Simulation summary

Task: estimate the B3LYP result for LiH3N3C3Se3Cl [R3m] (at 4 GPa).
Answer: theoretical energy band gap 2.0 eV

Task: estimate the LDA result for ZrNiGe4 [P4/mmm] (-1% biaxial strain in the (001) plane).
Answer: theoretical energy band gap 0.0 eV

Q: What does BEEF-vdW give for Ti<sub>5</sub>RuFe<sub>4</sub> [No. 123] (under uniaxial strain of +0.8% in the [110] direction)?
A: The theoretical energy band gap is 0.0 eV.

Q: What does evGW@r2SCAN give for C<sub>18</sub>Br<sub>6</sub> [No. 43] (under 3 GPa)?
A: The theoretical energy band gap is 2.5 eV.

Task: estimate the DD-RSH-CAM result for NaNbWO6 [P-421m] (+1% biaxial strain in the (001) plane, other dimensions held).
Answer: theoretical energy band gap 4.9 eV

Task: estimate the HSE12 result for Zr<sub>2</sub>As<sub>2</sub>Te [No. 71].
Answer: theoretical energy band gap 0.0 eV

Task: estimate the HSE12s result for Mg7Zn [P-6m2] (+1% uniaxial strain along [1-100]).
Answer: theoretical energy band gap 0.0 eV

Q: What does HSEsol give for PbSbNO<sub>2</sub> [No. 123]?
A: The theoretical energy band gap is 0.0 eV.

Task: estimate the r2SCAN+rVV10 result for Ti2VSn [P42/mmc].
Answer: theoretical energy band gap 0.0 eV

Task: estimate the HISS result for Ta<sub>2</sub>W<sub>3</sub>Co<sub>4</sub> [No. 164].
Answer: theoretical energy band gap 0.0 eV

Q: What does PBEsol+DMFT give for TiMnPt2 [P4/mmm] (on the lattice of ZrMnPt2)?
A: The theoretical energy band gap is 0.0 eV.

Q: What does r²SCAN give for Bi<sub>3</sub>SbS<sub>3</sub> [No. 11]?
A: The theoretical energy band gap is 0.9 eV.

Task: estimate the LDA result for C<sub>4</sub>H<sub>8</sub>I<sub>4</sub>Sn [No. 114] ((110) plane strained biaxially by +1%).
Answer: theoretical energy band gap 2.9 eV

Task: estimate the r2SCANh result for ZnGa<sub>3</sub>AsTe<sub>4</sub> [No. 1] (lattice parameters set to ZnIn<sub>3</sub>AsTe<sub>4</sub> values).
Answer: theoretical energy band gap 1.3 eV

Task: estimate the r2SCAN0 result for C4H10N4O2 [P-1] (at 1 GPa) (remark: doubtful: the cells may differ in a second way, such as a distortion that only some of them made, so their differences needn't come from the stated change).
Answer: theoretical energy band gap 7.2 eV

Task: estimate the HSE result for ordered In<sub>0.6</sub>Sc<sub>0.4</sub>N [No. 12] (under uniaxial strain of +3% in the [001] direction).
Answer: theoretical energy band gap 2.2 eV

Task: estimate the HSE03 result for YGe2TaO8 [I-4m2] (+4.5% uniaxial strain along [001], other dimensions held).
Answer: theoretical energy band gap 4.5 eV

Task: estimate the LDA result for CuPt-ordered InAs<sub>0.5</sub>Sb<sub>0.5</sub> (under 6 GPa).
Answer: theoretical energy band gap 0.0 eV
Measurements on InAs0.5Sb0.5 (alloy, zinc blende, F-43m) find a band gap of 0.11 eV (film, 5 K, magneto-infrared transmission).

Task: estimate the HSE06+D3(BJ) result for C20H28I2O4 [P21/c].
Answer: theoretical energy band gap 4.7 eV

Q: What does LDA give for A15 trivanadium silicide [No. 223] (under uniaxial strain of -1.5% in the [111] direction)?
A: The theoretical energy band gap is 0.0 eV.
In experiments on unstrained V3Si (Pm-3n), the band gap is 0 eV (a metal, no gap).

Task: estimate the TASK result for ordered W<sub>0.5</sub>Mo<sub>0.5</sub>Se<sub>0.25</sub>Te<sub>1.75</sub> [No. 156].
Answer: theoretical energy band gap 0.5 eV

Q: What does SOGGA give for ZnMnAsO [P4/nmm] (spins up-down-up-down)?
A: The theoretical energy band gap is 0.0 eV.

Q: What does LDA give for IrPd<sub>2</sub>NiSi<sub>4</sub> [No. 6]?
A: The theoretical energy band gap is 0.0 eV.

Task: estimate the r2SCAN+D3(BJ)-ATM result for Sc<sub>2</sub>SbSe [No. 59].
Answer: theoretical energy band gap 0.0 eV

Task: estimate the r²SCAN result for SrCd<sub>2</sub>Sn<sub>2</sub> [No. 11] (lattice parameters set to SrZn<sub>2</sub>Sn<sub>2</sub> values).
Answer: theoretical energy band gap 0.0 eV

Q: What does r²SCAN give for BaAg<sub>4</sub>Se<sub>3</sub> [No. 63]?
A: The theoretical energy band gap is 0.4 eV.

Q: What does vdW-DF-C09 give for ordered In<sub>0.5</sub>Al<sub>0.5</sub>Sb<sub>0.5</sub>As<sub>0.5</sub> [No. 25] (lattice parameters set to InGaSbAs values)?
A: The theoretical energy band gap is 0.3 eV.

Task: estimate the optB88-vdW result for HfPtNi4 [F-43m].
Answer: theoretical energy band gap 0.0 eV

Task: estimate the HSE06+D3 result for carbon dioxide [No. 60] (under 6 GPa).
Answer: theoretical energy band gap 8.7 eV

Q: What does HSE give for SrMgPd2Si2 [P-3m1]?
A: The theoretical energy band gap is 0.0 eV.

Task: estimate the HSE result for ZnAl<sub>2</sub>SnO<sub>6</sub> [No. 146] (R3 chemical order, 100% hetero-pairs).
Answer: theoretical energy band gap 4.6 eV

Q: What does HSE12s give for TiRh<sub>2</sub>Al<sub>5</sub> [No. 8]?
A: The theoretical energy band gap is 0.0 eV.